Computed values

DFT-LDA run on GeBiInS4 (space group I-4m2) finished: density of states within about 0.2 eV of the Fermi level = 0.133 states/eV per atom
DFT (PBE) run on Ga5AlP2As4 (space group R3), at 4 GPa finished: hole mass (harmonic mean over directions) = 0.193 m_e
MS2 run on TeMoN3F3 (space group Cm) (remark: doubtful) finished: hole mass (harmonic mean over directions) = 0.369 m_e
DFT (PBE) run on Li2FeTe2 (space group P-4m2) (remark: not the ground state) finished: spin polarisation near the Fermi level = -94.71 %
DFT (r2SCAN) run on hexagonal TiB2 finished: elastic constant C33 = 468.4 GPa, elastic constant C44 = 263.6 GPa, Poisson's ratio (Hill average) = 0.119, longitudinal speed of sound in a polycrystal = 11.71 km/s, transverse speed of sound in a polycrystal = 7.698 km/s, elastic Debye temperature = 1228 K [experiment: C33 = 440 GPa (hexagonal, single crystal, 298 K), C44 = 260 GPa (single crystal, dynamic resonance), Poisson's ratio = 0.11 (298 K), longitudinal speed of sound = 11.3 km/s (ceramic, elastic shock wave velocity), transverse speed of sound = 7300 m/s (ceramic, about 1% porous, ultrasonic), Debye temperature = 807 K (calorimetric, low-temperature heat capacity)]
DFT (r2SCAN) run on GeSi4C5 (space group Imm2) finished: density = 3.827 g/cm³, mean distance to the nearest neighbour = 1.889 Å, lattice constant a = 3.109 Å, lattice constant b = 15.55 Å, lattice constant c = 4.396 Å, mean distance from the Ge site to its 4 nearest neighbours = 1.964 Å
EAM (force field) run on NiCu3 (space group C2/m), +1.5% biaxial strain in the (001) plane finished: volume = 12 Å³ per atom
PET-MAD-S 1.6+D3(BJ) (machine-learned potential) run on ordered Sc0.5In0.5N (space group Cm) finished: volume = 12 Å³ per atom
DFT (r2SCAN) run on Sc2Ni2N3Cl3 (space group P-6m2) (remark: doubtful: it includes the strain energy of another functional's geometry) finished: energy of formation = -0.8 eV per atom
r²SCAN+rVV10 run on Sr3ZnFe2O6 (space group P4/mmm) finished: theoretical band gap = 0.0 eV
PBE+D3(BJ) run on AuAg2Sn3 (space group Fmm2), -3% uniaxial strain along [100] finished: volume = 22 Å³ per atom
DFT (PBE) run on SrCaNi5Zn5 (space group Cmm2), -1.5% uniaxial strain along [100] finished: volume = 16 Å³ per atom
PBE+D3 run on ZnGa2Te4 (space group Fmm2) finished: volume = 30 Å³ per atom
DFT (r2SCAN) run on cubic SrRuO3 (space group Pm-3m), at 12 GPa (remark: not the ground state) finished: volume = 12 Å³ per atom [experiment: SrRuO3 (Pnma) at ambient pressure: volume = 12.08 Å³/atom (diffraction)]
DFT (PBE) run on Sn2SiGeO8 (space group Immm) finished: theoretical smallest direct gap = 1.497 eV
PET-OMat-S (machine-learned potential) run on RuNi2Cu2 (space group I4/mmm) finished: bulk modulus = 188 GPa